Crystal & Space group & Case & Theory & Remark & Result & experimental value \\
\hline
Pb7Se2Te5 & C2/m & - & DFT-PBEsol & - & lowest zone-center optical phonon frequency (negative if imaginary) 29.67 cm-1 & - \\
gold(I) cyanide & P6mm, hexagonal & - & optB86b-vdW & without LO-TO splitting & highest-frequency Γ mode without LO–TO splitting 2247 cm-1 & highest zone-centre phonon 2236 cm⁻¹ (powder, infrared spectroscopy) \\
Cu$_{2}$InRh$_{3}$ & P4/mmm, tetragonal & on the lattice of Rh3Zn2In & r²SCAN+D3(BJ) & - & magnetic moment per atom 0.29 Bohr magnetons per atom & - \\
AuLa$_{3}$S$_{6}$ & P$\bar{1}$, triclinic & -3.6% biaxial strain in the (001) plane & DFT (r2SCAN) & - & strain energy 22.77 meV/atom; mean in-plane stress σ$_{∥}$ (positive = tensile) -3.972 GPa & - \\
HfSe$_{2}$Te$_{2}$Ti & P2/m, monoclinic & -1% uniaxial strain along [010] & rVV10 & - & lattice constant a 6.572 Å; b lattice parameter 3.736 Å; lattice parameter c 6.610 Å; mass density 6.550 g/cc; mean distance to the closest neighbouring atom 2.699 Å; shortest Hf–neighbor distance in the first coordination shell 2.687 Å & - \\
Al$_{2}$Ga$_{3}$Sb$_{5}$ & C2, monoclinic & - & DFT (LDA) & - & V/N 28.0 Å³ per atom & - \\
BaO$_{3}$Pd & P6$_{3}$22, hexagonal & - & DFT (r2SCAN) & - & lowest zone-center optical phonon frequency (negative if imaginary) -60.44 cm-1; average electronic part of the relative permittivity 4.873; mean long-wavelength refractive index 2.208; birefringence (n$_{e}$ − n$_{o}$) 0.640 & - \\
TaAu & Cmcm & - & hybrid DFT (HSE06) & without LO-TO splitting & highest-frequency Γ mode without LO–TO splitting 179 cm-1 & - \\
SiV$_{5}$ & Cmmm, orthorhombic & - & DFT-PBEsol & - & formation energy -0.28 eV atom⁻¹ & - \\
CdIr$_{3}$Mg$_{2}$Ru$_{3}$Ti$_{3}$ & Imm2, orthorhombic & - & DFT-PBEsol & - & V/N 14.6 Å³ per atom & - \\
cadmium metavanadate & Amm2, orthorhombic & - & hybrid DFT (HSE06) & - & calculated E$_{gap}$ 3.43 eV & - \\
Hf2Se3Te & P3m1 & -2.25% uniaxial strain along [1-100], other dimensions held & rVV10 & - & electronic density of states near the Fermi level (within about 0.2 eV) 0.207 states/eV per atom; strain energy 4.211 meV/atom; uniaxial stress σ (positive in tension) -2.130 GPa & - \\
rhombohedral sulfur & R$\bar{3}$, rhombohedral & at 1 GPa & GLLB-SC & - & calculated min. direct gap 3.542 eV & - \\
Ru & Fm-3m & - & EAM (force field) & - & structural energy difference ΔE relative to the hcp phase 152.2 meV/atom & - \\
Ti2TaPd3Ge3 & Amm2 & - & DFT-PBEsol & without LO-TO splitting & highest-frequency Γ mode without LO–TO splitting 276 cm-1 & - \\
CrNi4 & I4/m & on the lattice of MoNi4 & DFT (r2SCAN) & - & mean distance to the closest neighbouring atom 2.494 Å; avg. NN distance at the Cr site (12 neighbors) 2.513 Å & - \\
HfTa$_{2}$ & P$\bar{6}$2m, hexagonal & - & DFT (r2SCAN) & - & formation energy 0.29 eV atom⁻¹ & - \\
BeMg$_{2}$O$_{3}$ & Imm2, orthorhombic & - & PET-OMat-S (machine-learned potential) & - & V/N 10.3 Å³ per atom & - \\
Al$_{2}$As$_{5}$B$_{2}$In & R3m, rhombohedral & - & hybrid DFT (HSE06) & - & V/N 20.1 Å³ per atom & - \\
lanthanum yttrium oxide & P$\bar{3}$m1, trigonal & +2% uniaxial strain along [0001], other dimensions held & DFT-PBEsol & - & strain energy 2.460 meV/atom; uniaxial stress σ (positive in tension) 3.005 GPa & - \\
La2S2Te & Immm & - & DFT-PBEsol & - & formation energy -1.95 eV atom⁻¹ & - \\
BaLaSi$_{2}$ & Cmcm, orthorhombic & - & DFT (r2SCAN) & - & V/N 29.2 Å³ per atom & - \\
CsCl-type rhodium aluminide & - & -3% biaxial strain in the (110) plane & hybrid DFT (HSE06) & - & calculated E$_{gap}$ 0.00 eV & - \\
In5GaP6 & P3m1 & - & PET-MAD-S 1.6 (machine-learned potential) & - & elastic constant C$_{44}$ 27.44 GPa; ν$_{H}$ 0.289; H$_{V}$ (empirical estimate) 4.946 GPa; longitudinal acoustic velocity (polycrystalline average) 4.883 km s⁻¹; S-wave velocity of the polycrystalline material 2.660 km s⁻¹; Debye temperature derived from elastic moduli 302.9 K & - \\